Calculated properties

tetragonal ordered Cd₀.₅Zn₀.₅S (#115) was studied in GGA-PBEsol, where its G_H equals 24.44 GPa, its Young's modulus E in the Hill approximation equals 65.68 GPa, its c11 equals 109.1 GPa, its c12 equals 38.27 GPa and its c13 equals 60.88 GPa.
Within MACE-MPA-0 (machine-learned potential), ScBiAl2O6 (R3) is found to have a G_H of 67.97 GPa, a Young's modulus E in the Hill approximation of 178.4 GPa, a c11 of 277.4 GPa, a c12 of 128.2 GPa, a c13 of 96.23 GPa and a c33 of 242.2 GPa.
rhombohedral Al₇PAs₆ (#146) was studied in PET-MAD-S 1.6 (machine-learned potential), where its G_H equals 40.76 GPa, its Young's modulus E in the Hill approximation equals 102.3 GPa, its c11 equals 132.0 GPa, its c12 equals 42.67 GPa, its c13 equals 34.07 GPa and its c33 equals 140.4 GPa.
Within MACE-MPA-0 (machine-learned potential), orthorhombic GeNbCSn (#25) (remark: doubtful: it relaxed to a cell whose proportions differ from the given one's by over 8%) is found to have a G_H of 8.26 GPa, a Young's modulus E in the Hill approximation of 23.86 GPa, a Poisson's ratio (Voigt–Reuss–Hill average) of 0.445, a polycrystalline P-wave velocity of 3.662 km/s, a transverse acoustic velocity v_T in polycrystalline form of 1.156 km/s and a Debye temperature derived from elastic moduli of 144.6 K.
Within PET-OMat-S (machine-learned potential), hexagonal ScCr₂ (#194) is found to have a G_H of 30.22 GPa, a Young's modulus E in the Hill approximation of 84.15 GPa, a c11 of 187.0 GPa, a c12 of 104.2 GPa, a c13 of 99.34 GPa and a c33 of 194.0 GPa.
Within SevenNet-0 (machine-learned potential), pyrophanite (MnTiO3) (R-3) is found to have a G_H of 49.22 GPa, a Young's modulus E in the Hill approximation of 132.9 GPa, a c11 of 247.6 GPa, a c12 of 132.5 GPa, a c13 of 96.37 GPa and a c33 of 200.4 GPa.
monoclinic Mn₃HgS₃Se (#6) was studied in PET-OMat-S+D3(BJ) (machine-learned potential), where its G_H equals 14.37 GPa, its Young's modulus E in the Hill approximation equals 39.76 GPa, its Poisson's ratio (Voigt–Reuss–Hill average) equals 0.384, its polycrystalline P-wave velocity equals 3.967 km/s, its transverse acoustic velocity v_T in polycrystalline form equals 1.723 km/s and its Debye temperature derived from elastic moduli equals 203.2 K.
hexagonal Li₂AgF₃ (#193) was studied in GGA-PBE, where its G_H equals 12.00 GPa, its Young's modulus E in the Hill approximation equals 33.63 GPa, its relative total energy (P-3m1 phase taken as zero) equals 48.65 meV per atom and its Poisson's ratio (Voigt–Reuss–Hill average) equals 0.402.
Within MACE-MPA-0 (machine-learned potential), In3Ag5O4 (C2/m) is found to have a G_H of 7.77 GPa and a Young's modulus E in the Hill approximation of 21.81 GPa.
In the lab, BaSnO3 (Pm-3m) shows a shear modulus of 99.9 GPa (cubic, ceramic), a Young's modulus of 244 GPa (cubic, ceramic, 298 K, about 95% dense), a Poisson's ratio of 0.22 (cubic, ceramic), a longitudinal speed of sound of 6.373 km/s (polycrystal, 95% dense, ultrasonic pulse-echo), a transverse speed of sound of 3.81 km/s (at 95% of the theoretical density, at room temperature, by ultrasonic pulse-echo, on a sintered polycrystal) and a Debye temperature of 522 K (polycrystal, 95% dense, from elastic constants, ultrasonic pulse-echo sound speeds). Within rigid-ion Morse (force field), cubic BaSnO₃ is found to have a G_H of 92.40 GPa, a Young's modulus E in the Hill approximation of 231.0 GPa, a Poisson's ratio (Voigt–Reuss–Hill average) of 0.250, a polycrystalline P-wave velocity of 6.210 km/s, a transverse acoustic velocity v_T in polycrystalline form of 3.584 km/s and a Debye temperature derived from elastic moduli of 491.1 K.
monoclinic Zr₃WGe₃Si₅ (#3) was studied in PET-OMAD-S (machine-learned potential), where its G_H equals 94.60 GPa, its Young's modulus E in the Hill approximation equals 230.6 GPa, its Poisson's ratio (Voigt–Reuss–Hill average) equals 0.219, its polycrystalline P-wave velocity equals 6.090 km/s, its transverse acoustic velocity v_T in polycrystalline form equals 3.653 km/s and its Debye temperature derived from elastic moduli equals 478.2 K.
Within GGA-PBEsol, cubic LaBiAl₂O₆ (#225) (at the lattice parameters of LaYAl₂O₆) is found to have a G_H of 144.5 GPa, a Young's modulus E in the Hill approximation of 359.6 GPa, a c11 of 396.5 GPa, a c12 of 152.6 GPa and a c44 of 161.9 GPa.